DFT results

SrMg2NiF8 [P2/m, No. 10], parallel magnetic moments; r2SCAN; maximum spin magnetic moment on a single atom 1.731 μB
Sr2FeNbO6 [C2/m, No. 12], uniaxial strain ∥ [010]: -1.2%; HISS (remark: not the ground state); maximum spin magnetic moment on a single atom 4.243 μB; E_strained − E_unstrained 1.511 meV per atom; σ_uniaxial (tensile > 0) -3.286 GPa
Ga2CrTeO8 [Cmmm, No. 65], ε_biax = +2.4% in the (001) plane; HSE06; maximum spin magnetic moment on a single atom 2.133 μB
GdOCl [P4/nmm], -3% uniaxial strain along [001]; HSE06; maximum spin magnetic moment on a single atom 6.847 μB
TiVSn2S8 [P2/m, No. 10], ε_biax = +2% in the (001) plane; HSE06+D3(BJ); maximum spin magnetic moment on a single atom 1.068 μB
SrMnSb2 [P4/nmm], +1.5% biaxial strain in the (001) plane, other dimensions held; HSE06; maximum spin magnetic moment on a single atom 4.473 μB [observed: unstrained SrMnSb2 (orthorhombic Pnma): ordered moment 4 μB (single crystal, for Mn, 80 K, single-crystal neutron diffraction)]
TiVO3 [R3c]; r2SCAN; maximum spin magnetic moment on a single atom 2.300 μB
Y2MnZrS6 [R3, No. 146], parallel magnetic moments; PBEsol+U; maximum spin magnetic moment on a single atom 4.477 μB
NiIn2O4 [Imma, No. 74]; mTASK; maximum spin magnetic moment on a single atom 1.729 μB
CdCeCu2 [P63/mmc]; MS1; maximum spin magnetic moment on a single atom 0.767 μB
VSn2PtS8 [P2/m, No. 10], uniaxial strain ∥ [100]: -3.6%; HSE06 (remark: doubtful: the cells may be in different spin or electronic states, so their differences needn't come from the stated change); maximum spin magnetic moment on a single atom 1.108 μB
Ag2MoBr6 [R-3]; HSEsol; maximum spin magnetic moment on a single atom 1.841 μB
CuFeO2 [P63/mmc, No. 194], magnetic ordering: 90° spiral; WC; maximum spin magnetic moment on a single atom 1.036 μB; energy difference E − E(ferromagnetic start) 4.298 meV per Fe atom [observed: CuFeO2 (R-3m): ordered moment 4.4 μB (for Fe, by neutron diffraction)]
HoCsSe2 [R-3m]; WC; maximum spin magnetic moment on a single atom 3.734 μB
HfZrV2Se8 [P2/m, No. 10]; HSE06+D3(BJ); maximum spin magnetic moment on a single atom 1.401 μB
NpCl3 [P63/m, No. 176]; r2SCAN; maximum spin magnetic moment on a single atom 3.777 μB
SrOsFeO6 [P-31m, No. 162]; HSE06 (remark: not the ground state); maximum spin magnetic moment on a single atom 2.767 μB
Cr2Al [P-3m1, No. 164], ↑↑↓ spin order; WC; maximum spin magnetic moment on a single atom 0.000 μB; E − E(FM start) 0.000 meV per Cr atom [observed: Cr2Al (I4/mmm): ordered moment 0.95 μB (for Cr)]
Ca2RuBiO6 [C2/m, No. 12]; MS-PBEl; maximum spin magnetic moment on a single atom 2.005 μB
Cs2KTbCl6 [P4/mmm, No. 123], P4/mmm ordering, 67% unlike pairs; r2SCAN50; maximum spin magnetic moment on a single atom 6.015 μB
MnNiTe2O8 [P-3m1, No. 164]; rev-vdW-DF2+U+SOC; maximum spin magnetic moment on a single atom 3.131 μB; maximum absolute m_orb over all atomic sites 0.034 μB
cubic RbNiF3 [Pm-3m]; r2SCAN; maximum spin magnetic moment on a single atom 1.714 μB
WNi4Al [F-43m, No. 216]; vdW-DF-cx (remark: doubtful); maximum spin magnetic moment on a single atom 0.091 μB
Cr3Zn3O8 [R-3m, No. 166], ↑↑↓ spin order; MS1; maximum spin magnetic moment on a single atom 2.626 μB; E − E(FM start) 23.15 meV per Cr atom
Na2MnSnS4 [I-4, No. 82], in the Na2MnSnSe4 lattice; r2SCAN; maximum spin magnetic moment on a single atom 4.409 μB; median of the optical transition energies 5.946 eV
C14H24N2NiO15P4 [C2/c, No. 15], at p = 1.5 GPa; LDA; maximum spin magnetic moment on a single atom 1.517 μB
Pu2O2Te [P-3m1]; LDA; maximum spin magnetic moment on a single atom 4.587 μB
zircon-type GdVO4, uniaxial [001] strain of -2.4%, laterally clamped; MVS; maximum spin magnetic moment on a single atom 6.742 μB
wolframite-type NiMoO4, parallel magnetic moments; LDA; maximum spin magnetic moment on a single atom 1.076 μB [observed: NiMoO4 (C2/m): ordered moment 1.62 μB (for Ni, 1.5 K, neutron powder diffraction)]
MnSe [P-3m1, No. 164], ε_biax = +2% in the (0001) plane, all other strains zero; mTASK; maximum spin magnetic moment on a single atom 4.552 μB
NpOSe [P4/nmm, No. 129]; PBEsol+SOC; maximum spin magnetic moment on a single atom 2.800 μB; maximum absolute m_orb over all atomic sites 2.419 μB
CrFeIr2 [Pmmm, No. 47], ε_biax = +1% in the (001) plane; HSE06 (remark: doubtful: the run may have ended in a false, metastable or unconverged electronic or spin state); maximum spin magnetic moment on a single atom 3.461 μB